{"compound": "Zr3GeO8", "space_group": "Cmmm", "system": "zirconium-site indium (site 1 of 2), on 1 of 12 sublattice sites", "method": "DFT-PBEsol", "unit-cell edge length a [Å]": 6.714, "b [Å]": 6.722, "unit-cell parameter c [Å]": 6.338, "mean dopant-site bond length (CN = 6) [Å]": 2.161, "change in average atomic volume [%]": 0.345}
{"compound": "InGaN2", "space_group": "R-3m", "method": "DFT-PBE", "unit-cell edge length a [Å]": 3.175, "unit-cell parameter c [Å]": 15.63, "density [g/cm^3]": 7.761, "mean nearest-neighbour (NN) spacing [Å]": 2.215, "shortest nearest-neighbor distance [Å]": 2.179}
{"compound": "In3GaSb4", "space_group": "Cm", "method": "DFT-PBE", "unit-cell edge length a [Å]": 15.32, "b [Å]": 4.629, "unit-cell parameter c [Å]": 7.990, "density [g/cm^3]": 5.367, "mean nearest-neighbour (NN) spacing [Å]": 2.785, "β angle of the conventional unit cell [°]": 100.1}
{"compound": "InGaTe2", "space_group": "R-3m", "method": "DFT-PBEsol", "unit-cell edge length a [Å]": 4.239, "unit-cell parameter c [Å]": 20.54}
{"compound": "Cd2HgS3", "space_group": "P3m1", "system": "mercury-site indium (site 2 of 2), on 1 of 6 sublattice sites", "method": "DFT-PBEsol", "unit-cell edge length a [Å]": 4.163, "unit-cell parameter c [Å]": 20.20, "mean dopant-site bond length (CN = 4) [Å]": 2.501, "change in average atomic volume [%]": 0.860}
{"compound": "W3GeSi5", "space_group": "Fmm2", "system": "Zr substituting for W (next to 1 Ge and 9 Si), 1 in 9", "method": "DFT-r2SCAN", "unit-cell edge length a [Å]": 4.596, "b [Å]": 13.79, "unit-cell parameter c [Å]": 7.948, "mean dopant-site bond length (CN = 10) [Å]": 2.691, "change in average atomic volume [%]": 2.216}
{"compound": "strontium digermanide", "space_group": "P-3m1", "method": "DFT-PBEsol", "unit-cell edge length a [Å]": 4.121, "unit-cell parameter c [Å]": 5.057, "expt.": "a = 4.104, c = 5.165 Å (diffraction)"}
{"compound": "Sr3Ca3Au2Hg2", "space_group": "Amm2", "method": "DFT-PBEsol", "unit-cell edge length a [Å]": 4.313, "b [Å]": 11.80, "unit-cell parameter c [Å]": 11.96, "density [g/cm^3]": 6.430, "mean nearest-neighbour (NN) spacing [Å]": 3.167, "mean separation ⟨d⟩ between mercury and its 9 closest neighbors [Å]": 3.324}
{"compound": "copper diphosphide", "space_group": "P21/c", "method": "DFT-PBEsol", "unit-cell edge length a [Å]": 5.742, "b [Å]": 4.764, "unit-cell parameter c [Å]": 7.437, "expt.": "a = 5.8, b = 4.806, c = 7.526 Å (X-ray diffraction, on the paper's own axes)"}
{"compound": "Sn2GeSiO8", "space_group": "Cmm2", "system": "tin-site aluminum (site 2 of 2), on 1 of 4 sublattice sites", "method": "DFT-PBE", "unit-cell edge length a [Å]": 6.430, "b [Å]": 6.425, "unit-cell parameter c [Å]": 5.978, "mean dopant-site bond length (CN = 6) [Å]": 1.953, "change in average atomic volume [%]": -3.490}
{"compound": "Sn3Si5", "space_group": "Amm2", "system": "tin-site indium (site 2 of 3), on 1 of 12 sublattice sites", "method": "DFT-PBEsol", "unit-cell edge length a [Å]": 4.000, "b [Å]": 8.347, "unit-cell parameter c [Å]": 11.88, "mean dopant-site bond length (CN = 4) [Å]": 2.637, "change in average atomic volume [%]": -0.440}
{"compound": "CoNiSi4", "space_group": "R-3m", "system": "silicon-site zinc (10-fold site), on 1 of 16 sublattice sites", "method": "DFT-r2SCAN", "unit-cell edge length a [Å]": 3.783, "unit-cell parameter c [Å]": 18.55, "mean dopant-site bond length (CN = 10) [Å]": 2.545, "change in average atomic volume [%]": 1.049}